Calculated properties

Q: What does SevenNet-0 (machine-learned potential) give for Al5As3O3 (space group Pmm2)?
A: The lowest q = 0 optical phonon frequency ν_opt (minus sign if imaginary) is 62.79 1/cm.

Q: What does SCAN give for HfZrAl₄ (space group F4̄3m)?
A: The DOS near EF (about ±0.2 eV) is 0.323 states/eV per atom.

Task: estimate the PET-MAD-S 1.6 (machine-learned potential) result for AgAsSe (space group Pnma).
Answer: cell volume per atom 25.7 Å³/atom

Task: estimate the rev-vdW-DF2 result for ZrWSe2Te2 (space group P2/m) (remark: without LO-TO splitting).
Answer: maximum zone-center phonon frequency (no LO-TO splitting) 252 1/cm

Q: What does PET-OMat-S (machine-learned potential) give for Sn₃Si₄C₃ (space group R3m) (biaxial ε∥ = +1%, (0001) plane)?
A: The cell volume per atom is 18.3 Å³/atom.

Q: What does OFR2 give for BaHf₂As₂ (space group I4/mmm)?
A: The heat of formation is -0.91 eV per atom.

Q: What does r2SCAN+rVV10 give for Pb3SrTa2O9 (space group P63/m)?
A: The hole effective mass (harmonic mean over directions) is 1.018 mₑ.

Q: What does PBEsol give for Zr₂GeN (space group P6₃/mmc)?
A: The cell volume per atom is 15.5 Å³/atom.

Q: What does PBEsol give for BaSrTe2 (space group P4/mmm)?
A: The calculated minimum vertical band gap is 1.451 eV.

Q: What does revM06 give for CaSiTeO6 (space group P-6c2)?
A: The calculated Eg is 7.45 eV.

Q: What does PBEsol+SOC give for Ta2VCo2Mo (space group C2/m)?
A: The DOS near EF (about ±0.2 eV) is 1.302 states/eV per atom.

Task: estimate the HSE06 result for Pt₆SnSb (space group Fm3̄m).
Answer: calculated Eg 0.00 eV

Task: estimate the PBEsol result for Sr₂Ag₃Al (space group Cm).
Answer: heat of formation -0.27 eV per atom

Q: What does EV93 give for HgZn₃Se₄ (space group P4̄3m) (keeping the HgZn₃S₄ lattice)?
A: The calculated minimum vertical band gap is 1.707 eV.

Task: estimate the Stillinger-Weber (force field) result for Cd2Zn2SeTe3 (space group R3m) (remark: without LO-TO splitting).
Answer: maximum zone-center phonon frequency (no LO-TO splitting) 290 1/cm

Q: What does MACE-MPA-0 (machine-learned potential) give for Ga₇P₃As₃Sb (space group R3m) (+2.4% axial strain along [0001] at fixed cross-section)?
A: The E_strain is 5.310 meV/atom and the applied uniaxial stress (σ > 0 for tension) is 2.982 GPa.

Task: estimate the HISS result for Ge₃Si₂C (space group P3m1).
Answer: elastic stiffness coefficient c33 264.7 GPa, elastic stiffness coefficient c44 71.22 GPa, Poisson's ratio from the Hill-averaged bulk and shear moduli 0.210, HV (empirical estimate) 11.63 GPa, vL (polycrystal) 6.865 km s⁻¹ and aggregate shear-wave velocity VS 4.159 km s⁻¹

Task: estimate the r2SCAN+D3(BJ) result for AsFCl₂ (space group Cm) (external pressure of 6 GPa) (remark: without LO-TO splitting).
Answer: maximum zone-center phonon frequency (no LO-TO splitting) 537 1/cm

Task: estimate the AM05 result for ScInAu₂O₆ (space group P2/m).
Answer: calculated Eg 0.61 eV

Q: What does PBEsol give for HgN₂ (space group C2/m) (remark: doubtful: two programs disagree under PBEsol)?
A: The average high-frequency dielectric constant is 6.491 and the long-wavelength refractive index n∞ averaged over polarisation directions is 2.548.

Q: What does r2SCAN give for Mg₂AsSbO₆ (space group R3̄) (remark: without LO-TO splitting)?
A: The maximum zone-center phonon frequency (no LO-TO splitting) is 644 1/cm.

Experimentally, Ta3Sn (Pm-3n) has a volume of 18.36 Å³/atom (diffraction).
Q: What does r2SCAN give for Ta₃Sn (space group Cmcm)?
A: The cell volume per atom is 18.7 Å³/atom.

Task: estimate the HSE03 result for RbNa₄AuP₂ (space group R3̄m) (remark: without LO-TO splitting).
Answer: maximum zone-center phonon frequency (no LO-TO splitting) 309 1/cm

Q: What does rev-vdW-DF2 give for CaAgMgSi₂ (space group I4̄m2) (keeping the CaAgZnSi₂ lattice)?
A: The DOS near EF (about ±0.2 eV) is 0.196 states/eV per atom.

Task: estimate the HSE06 result for TiRhAl₅ (space group P4/mmm) (remark: without LO-TO splitting).
Answer: maximum zone-center phonon frequency (no LO-TO splitting) 362 1/cm

Q: What does PBEsol give for LaBiAl₂O₆ (space group Imm2)?
A: The Voigt–Reuss–Hill shear modulus is 108.5 GPa, the Hill-averaged Young's modulus is 271.7 GPa, the Poisson's ratio from the Hill-averaged bulk and shear moduli is 0.252, the vL (polycrystal) is 6.540 km s⁻¹, the aggregate shear-wave velocity VS is 3.766 km s⁻¹ and the ΘD (elastic) is 563.2 K.

Q: What does rSCAN give for TaNbNi2 (space group P4/mmm)?
A: The heat of formation is -0.13 eV per atom.

Task: estimate the r2SCAN result for BaCdO2 (space group P3121) (on the lattice of BaZnO2).
Answer: lowest q = 0 optical phonon frequency ν_opt (minus sign if imaginary) -34.44 1/cm, average high-frequency dielectric constant 4.414, long-wavelength refractive index n∞ averaged over polarisation directions 2.101 and optical anisotropy Δn (ne − no) 0.001

Q: What does r2SCAN give for Ga4AlAs3Sb2 (space group R3m) (remark: without LO-TO splitting)?
A: The maximum zone-center phonon frequency (no LO-TO splitting) is 363 1/cm.

Q: What does BEEF-vdW give for Sr2SnPbSi (space group Pm)?
A: The cell volume per atom is 32.4 Å³/atom.

Q: What does PBEsol+SOC give for YTi₂Mn₃ (space group P4/mmm) (keeping the YTi₂Ru₃ lattice) (remark: doubtful)?
A: The total magnetic moment per atom is 0.72 μB/atom.

Q: What does PBEsol give for Al₃N₂P (space group I4̄m2)?
A: The heat of formation is -0.93 eV per atom.